1. SnF$_{4}$ (I4/mmm): PBE+D3(BJ) cell volume per atom 14 A^3/atom [lab value: volume = 13.01 Å³/atom (diffraction)]
2. NiFe (P-6m2), (11-20) surface, 8.6 Å film: PBEsol N(E) within ~0.2 eV of E$_{F}$ 0.929 states/eV per atom, largest on-site spin moment 2.915 μB
3. Ge$_{3}$Si (11$\bar{2}$0) surface (P3m1), d$_{slab}$ = 11.9 Å, hydrogen termination: PBE (remark: doubtful: it includes the strain energy of another functional's geometry) E$_{surf}$ with the bulk solid and H$_{2}$ molecules as reference states 0.301 J m⁻²
4. Zn2SnSiN4 (Pc): WC cell volume per atom 12 A^3/atom
5. BaCuRuAs$_{2}$ (100) surface (I$\bar{4}$m2), 4.1 Å thin film: PBE workfunction 4.2 eV
6. ZrNbC$_{2}$ (R$\bar{3}$m): PW91 N(E) within ~0.4 eV of E$_{F}$ 0.316 states/eV per atom
7. AuGaAl (F-43m), (110) surface, 8.6 Å film: PBE average nearest-neighbor distance ⟨d$_{NN}$⟩ 2.649 Å, height difference between the highest and lowest nuclei in the film 7.060 Å, shortest interatomic distance 2.606 Å
8. InGa$_{5}$P$_{6}$ (010) surface (Cm), 17.5 Å thin film: PBEsol average nearest-neighbor distance ⟨d$_{NN}$⟩ 2.357 Å, height difference between the highest and lowest nuclei in the film 16.37 Å, shortest interatomic distance 2.318 Å